First-principles data

formula  symmetry  case  functional  remark  volume [Å^3/atom]  experiment
beta-W  -  -1% uniaxial strain parallel to [111]  SevenNet-l3i5 (machine-learned potential)  -  16.4  unstrained W (Pm-3n): volume = 16.42 Å³/atom (diffraction)
As$_{7}$In$_{8}$Sb  P$\bar{4}$m2, tetragonal  -  GFN1-xTB (tight binding)  -  28.9  -
CeN  Fm-3m  +0.5% biaxial strain in the (111) plane  LAK  -  16.7  unstrained CeN (Fm-3m): volume = 15.73 Å³/atom (diffraction)
BaTeBr6  C2/m  -  GGA-PBEsol  -  35.6  -
MgHf3N4  Pm-3m  -  vdW-DF-cx  -  11.3  -
NaCl  R3m  +1.5% biaxial strain in the (11-20) plane  GGA-PBEsol  -  29.5  unstrained NaCl (Fm-3m): volume = 22.42 Å³/atom (295 K, diffraction)
AuFe$_{4}$Mo  F$\bar{4}$3m, cubic  +1% biaxial strain parallel to (001)  MACE-MPA-0 (machine-learned potential)  -  12.9  -
CuV$_{4}$  Fmmm, orthorhombic  at a pressure of 12 GPa  GGA-PBEsol  -  11.9  -
CSi5  R32  +1% biaxial strain in the (0001) plane  GFN1-xTB (tight binding)  -  17.8  -
GaMgZn$_{2}$  Pmma, orthorhombic  +1% uniaxial strain parallel to [001]  r²SCAN  -  16.5  -
CdHg$_{3}$S$_{3}$Se  Amm2, orthorhombic  -  Stillinger-Weber (force field)  -  25.7  -
PTi  I4$_{1}$md, tetragonal  -  GGA-PBEsol  -  15.1  -
BaBi$_{2}$O$_{5}$Pd  P4/mbm, tetragonal  -  HSE  -  15.0  -
Hf4Ga2S  C2/m  -  r²SCAN  doubtful  18.6  -
Al$_{2}$As$_{3}$In$_{2}$P  Cmm2, orthorhombic  -  mBEEF  -  24.8  -
Fe$_{2}$Mn$_{3}$Ni$_{2}$  R3m, rhombohedral  -  GGA-PBEsol  -  10.2  -